At the DFT (PBE) level, zinc-blende InSb [F-43m] (remark: without LO-TO splitting) shows a highest optical phonon frequency at Γ of 164 cm-1. Experimentally, it has a highest zone-centre phonon of 179.6 cm⁻¹ (zincblende, 300 K, polarized micro-Raman).
According to LAK, Ti2MoN3 [I4/mmm] has a mean atomic volume of 10.0 Å³ per atom.
According to rev-vdW-DF2, Zr₂Mo₂Se₃Te₅ [No. 156] has a mean atomic volume of 25.6 Å³ per atom.
According to PET-OMat-S (machine-learned potential), an isolated sheet of HfSSe has a formation enthalpy of -1.47 eV per atom.
At the r2SCAN meta-GGA level, CdPbPCl [P3m1] (remark: doubtful: it includes the strain energy of another functional's geometry) shows a formation enthalpy of -0.20 eV per atom.
At the HSE06 hybrid DFT level, phenacite-type germanium nitride (-1.2% biaxial strain in the (0001) plane) shows a calculated minimum direct band gap of 3.749 eV.
At the r2SCAN+D3(BJ) level, ordered CdI₁.₅Cl₀.₅ [No. 166] (+1.6% biaxial strain in the (0001) plane, other dimensions held) shows an electron band mass of 0.47 m_0.
At the rev-vdW-DF2 level, CdIn₂SnO₆ [No. 164] shows a formation enthalpy of -1.48 eV per atom.
According to DFT-LDA, PtNi3Ge2Si2 [Pm] (-0.75% biaxial strain in the (001) plane) has a density of electronic states g(E) within roughly 0.2 eV on either side of the Fermi level of 0.319 states/eV per atom.
At the DFT (PBEsol) level, calcite-type VBO3 [R-3c] (+1.2% biaxial strain in the (0001) plane) shows a density of electronic states g(E) within roughly 0.2 eV on either side of the Fermi level of 0.427 states/eV per atom, an electron spin polarization in an energy window around EF of 100 %, a largest single-site spin moment (m_max) of 1.570 μ_B, an E_strained − E_unstrained of 3.167 meV/atom and an average in-plane normal stress (+ tensile, − compressive) of 4.865 GPa.
At the DFT (PBE) level, L12 Pt₃Sn [No. 221] shows a density of electronic states g(E) within roughly 0.2 eV on either side of the Fermi level of 0.298 states/eV per atom, a mean Fermi speed of 2.997 10⁵ m/s, a shear modulus (VRH average) of 59.99 GPa, a modulus of elasticity (Hill average) of 163.6 GPa, a stiffness matrix element C11 of 266.1 GPa and a stiffness matrix element C12 of 166.4 GPa.
At the MACE-MPA-0 (machine-learned potential) level, PtNi₃GeSi₃ [No. 6] (+2.4% uniaxial strain along [010]) shows an E_strained − E_unstrained of 1.656 meV/atom and a uniaxial stress σ (positive in tension) of 1.691 GPa.
According to PBE+U, SrMnOF4 [Fdd2] has a magnetization M of 0.43 Bohr magnetons per atom.
At the PET-OMAD-S (machine-learned potential) level, Al2AsSb [P3m1] (-2% biaxial strain in the (0001) plane) shows a min. optical phonon freq. at Γ (imag. as negative) of 56.15 cm-1.
At the LDA+U level, LiVF3 [R-3] shows a largest single-site spin moment (m_max) of 2.342 μ_B.
At the vdW-DF2 level, MnBi₂Te₄ [No. 166] shows a formation enthalpy of -0.21 eV per atom.
At the DFT (PBE) level, ThCr2Si2-type BaRu₂As₂ (-1.5% biaxial strain in the (001) plane) shows a density of electronic states g(E) within roughly 0.2 eV on either side of the Fermi level of 0.413 states/eV per atom, an E_strained − E_unstrained of 5.037 meV/atom and an average in-plane normal stress (+ tensile, − compressive) of -2.357 GPa.
At the DFT (PBEsol) level, CdSnSe₂ [No. 99] shows a density of electronic states g(E) within roughly 0.2 eV on either side of the Fermi level of 0.231 states/eV per atom and a mean Fermi speed of 4.090 10⁵ m/s.
At the optB88-vdW level, Sn₃SSe₅ [No. 156] shows a mean atomic volume of 26.8 Å³ per atom.
According to DFT (PBE), ordered PtGe₀.₅Si₀.₅ [No. 26] has a formation enthalpy of -0.53 eV per atom.
According to r2SCAN+rVV10, LaBaPI₂ [No. 187] (at 6 GPa) has a unit-cell parameter a of 4.554 Å, a unit-cell parameter c of 10.89 Å, a density ρ of 4.763 g/cm^3, a mean nearest-neighbor separation of 3.057 Å and an average of the 3 shortest interatomic distances from the La site of 2.630 Å.
At the DFT-LDA level, Au₂Cl₃ [No. 167] shows a formation enthalpy of -0.17 eV per atom.
At the PET-OMat-S (machine-learned potential) level, Sn₂Sb₂Se₅ [No. 8] (+2.4% biaxial strain in the (001) plane, other dimensions held) shows an E_strained − E_unstrained of 8.061 meV/atom and an average in-plane normal stress (+ tensile, − compressive) of 1.675 GPa.
At the PET-MAD-S 1.6 (machine-learned potential) level, Mg₅In [No. 189] (-1.5% uniaxial strain along [0001]) shows a mean atomic volume of 22.4 Å³ per atom.